1. alpha-Li2IrO3: LDA calculated minimum direct energy gap 0.248 eV [observed: band gap = 0.34 eV (optical conductivity onset)]